## Cd3Zn5O8 [Amm2]
HSE06@PBE results
theoretical band-gap energy: 1.71 eV

## tetragonal Ba3HfSn2O9 [P4/mmm]
rSCAN results
theoretical band-gap energy: 2.30 eV

## WSb2 [C2/m]
rSCAN results
theoretical band-gap energy: 0.00 eV

## rhombohedral Hf3ZrN4 [R-3m], biaxially strained by +3% in the (10-10) plane
PBE results
theoretical band-gap energy: 0.00 eV

## BaPbPI [Pmm2], at 1.5 GPa
HSE06 results
theoretical band-gap energy: 0.47 eV

## monoclinic Ni5Au2 [C2/m], biaxially strained by -3% in the (001) plane
PBEsol results
theoretical band-gap energy: 0.00 eV

## monoclinic Hf2ZrGeO8 [C2/m]
HSE06@PBE results
theoretical band-gap energy: 3.50 eV

## rhombohedral Al5P3Sb2 [R3m]
TPSS results
theoretical band-gap energy: 0.48 eV

## ScCu2GaO4 [P-3m1], on the lattice of ScCu2InO4
r2SCAN0 results
theoretical band-gap energy: 2.86 eV

## BiGaSe2Te, freestanding sheet
HSE06@PBE results
theoretical band-gap energy: 0.73 eV

## tetragonal HZO [P-4m2]
HSE06+D3(BJ) results
theoretical band-gap energy: 5.95 eV

## CdHfSb2 [R3m], at 1 GPa
HSE06@PBE results
theoretical band-gap energy: 0.98 eV

## orthorhombic TiSi2O6 [C222]
PBE0 results
theoretical band-gap energy: 6.58 eV

## monoclinic ZrPtS4 [P2/m]
HSE03 results
theoretical band-gap energy: 1.07 eV

## TlInN2 [Cm]
PBE results
theoretical band-gap energy: 0.00 eV

## monoclinic SiGe [Cm], +3% uniaxial strain parallel to [100]
PBEsol results
remark: doubtful: the gap is so narrow that the bands may be crossed or inverted
theoretical band-gap energy: 0.13 eV
experimental value: Si0.5Ge0.5 (alloy, amorphous): optical gap 1.45 eV (film, hydrogenated a-Si,Ge:H, about 50 at.% Ge, glow discharge, Tauc plot)

## monoclinic Ca4ScNbSe8 [C2/m], using the Sr4ScNbSe8 cell parameters
PBEsol results
theoretical band-gap energy: 0.00 eV

## Cd2SnGeO6 [R3], +1.6% biaxial strain in the (0001) plane
HSE06@PBE results
theoretical band-gap energy: 2.40 eV

## orthorhombic silica [C2221], biaxially strained by +2% in the (001) plane
HSE06@PBE results
theoretical band-gap energy: 7.42 eV
experimental value: unstrained SiO2 (amorphous, fused silica): band gap 9.0 eV (298 K)

## hexagonal MgLiP [P-62m]
HSEsol results
theoretical band-gap energy: 0.87 eV
experimental value: MgLiP (F-43m): band gap 2.43 eV (optical)

## Sn4Se3STe4, sheet
BLYP results
theoretical band-gap energy: 0.00 eV

## orthorhombic GeZrO4 [Cmmm], +2% [010] uniaxial strain, lateral dimensions fixed
GW (G0W0@LDA) results
theoretical band-gap energy: 3.09 eV

## monoclinic Hf3ZrS8 [P2/m]
HSE06@PBE results
theoretical band-gap energy: 1.69 eV

## orthorhombic Pb2Zr2N3F3 [Pmmm], 5 GPa
LDA results
theoretical band-gap energy: 0.00 eV

## rhombohedral NaLiTaNbO6 [R3], biaxially strained by -1.6% in the (0001) plane
GLLB-SC results
theoretical band-gap energy: 5.72 eV

## triclinic AlBP2 [P1], P1 ordering
PBE results
theoretical band-gap energy: 0.72 eV

## NbW2Mo3C6 [P3m1], +4.5% uniaxial strain along [11-20]
WC results
theoretical band-gap energy: 0.00 eV

## orthorhombic Ba2TiSnO6 [Pmm2]
LAK results
theoretical band-gap energy: 2.87 eV

## tetragonal NiAgSi4 [P4/mmm], biaxially strained by -1% in the (001) plane
PBEsol results
theoretical band-gap energy: 0.00 eV

## Ni3HgC [Pm-3m]
optB88-vdW results
theoretical band-gap energy: 0.00 eV

## cubic VAl3N [Pm-3m], using the VFe3N cell parameters
revPBE results
theoretical band-gap energy: 0.00 eV

## cubic SrCaSn2O6 [Fm-3m]
HSE06@PBE results
theoretical band-gap energy: 3.32 eV